Simulation summary

We ran WC on the (001) surface of Pt2Pd5 in C2/m (18.2 Å film) and found that its vacuum work function is 4.70 eV.
We ran PBEsol+SOC on U2MoWN8 in I4/mmm and found that its volume per atom is 10.7 Å^3/atom.
We ran DFT (r2SCAN) on the (001) surface of Hf2CrN3 in I4/mmm (13.1 Å film) and found that its net magnetization is 0.48 μB/atom.
We ran DFT-PBEsol on Hf_Au in purple plague (AuAl2) in Fm-3m (dopant: Hf, 12.5%) (remark: doubtful: the k-mesh, or the interpolation on it, may be too coarse) and found that its electronic DOS in a window of about ±0.4 eV centered on the Fermi energy is 0.318 states/eV per atom.
We ran DFT (r2SCAN) on V_Al[0] in Ag2GaAlSe4 in I-4 (32-atom supercell, referenced to the pure elements) and found that its formation energy E_f is 4.71 eV.
In the lab, Cs2AgBiBr6 (double perovskite, Fm-3m) shows a band gap of 2.19 eV (earlier high-pressure experiment). When Te substituting for Br in Cs2AgBiBr6 in I4/mmm (1 in 18) is calculated with hybrid DFT (HSE06), the theoretical largest E_g near the Fermi energy is 0.936 eV, the net spin magnetization integrated over the cell is 0.981 μB and the maximum atom-resolved spin moment is 0.408 μB.
We ran r2SCAN+SOC on I_Se in Hf6FeSe2 in P31m (substituted fraction x = 1/6) and found that its electronic DOS in a window of about ±0.4 eV centered on the Fermi energy is 0.627 states/eV per atom.
We ran MACE-MPA-0 (machine-learned potential) on IrGaO4 in I41md and found that its volume per atom is 10.7 Å^3/atom.